C<sub>13</sub>H<sub>6</sub>F<sub>3</sub>I<sub>2</sub>N (P2<sub>1</sub>2<sub>1</sub>2<sub>1</sub>, orthorhombic), at 6 GPa
functional: rVV10
remark: doubtful: the cell isn't fully relaxed
average electron effective mass: 3.13 m_0

Ti<sub>3</sub>MnFe<sub>2</sub> (P4/mmm, tetragonal)
functional: DFT-PBEsol
spin polarisation near the Fermi level: -31.53 %
G<sub>Hill</sub>: 90.93 GPa
isotropic Young's modulus in the Voigt–Reuss–Hill (VRH) scheme: 237.6 GPa
elastic stiffness constant C<sub>11</sub>: 378.2 GPa
elastic stiffness constant C<sub>12</sub>: 123.2 GPa
elastic stiffness constant C<sub>13</sub>: 111.7 GPa

Cu2InAlSe4 (Aem2)
functional: PET-OMat-S (machine-learned potential)
G<sub>Hill</sub>: 22.51 GPa
isotropic Young's modulus in the Voigt–Reuss–Hill (VRH) scheme: 59.55 GPa
max. Γ phonon freq. (computed cell): 362.9 cm-1
total-energy difference E − E(ordered I-42m): 30.55 meV atom⁻¹
Poisson's ratio (Hill): 0.323
aggregate compressional wave velocity V<sub>P</sub>: 4.109 km s⁻¹

C<sub>6</sub>N<sub>6</sub>Te<sub>3</sub> (P2<sub>1</sub>/m, monoclinic)
functional: r²SCAN+D3(BJ)
remark: doubtful
calculated lowest direct bandgap: 0.526 eV

MgCu5S5Se (P3m1)
functional: DFT-r2SCAN
density of electronic states g(E) within roughly 0.4 eV on either side of the Fermi level: 0.669 states/eV per atom

anti-La2O3-type trimagnesium dinitride
functional: DFT-r2SCAN
calculated lowest direct bandgap: 2.368 eV
experimental value: Mg3N2 (Ia-3): band gap = 2.8 eV

AlInSi2O6 (P312)
functional: rev-vdW-DF2
frequency of the lowest Γ-point optical mode (negative values denote imaginary frequencies): 89.05 cm-1

ordered W<sub>0.25</sub>Mo<sub>0.75</sub>Se<sub>2</sub> (P-6m2, hexagonal)
functional: rev-vdW-DF2
calculated E<sub>g</sub>: 0.81 eV

Sr<sub>2</sub>Pt<sub>3</sub>Ag<sub>4</sub> (Fmmm, orthorhombic)
functional: DFT-PBEsol
remark: without LO-TO splitting
top zone-centre optical mode: 198 cm-1

Mg<sub>3</sub>MnO<sub>4</sub> (Pmmm, orthorhombic), +1.6% biaxial strain in the (010) plane
functional: DFT (LDA)
net spin moment: 0.00 μB/atom

SnS (P63/mmc)
functional: MACE-MPA-0 (machine-learned potential)
formation energy from the elements: -0.35 eV per atom
experimental value: SnS (herzenbergite, Pnma): formation enthalpy = -24 kcal/mol

Cu<sub>4</sub>ScInAl<sub>2</sub>S<sub>4</sub>Se<sub>4</sub> (C2, monoclinic), -1% biaxial strain in the (100) plane
functional: DFT-HSE06
calculated E<sub>g</sub>: 2.09 eV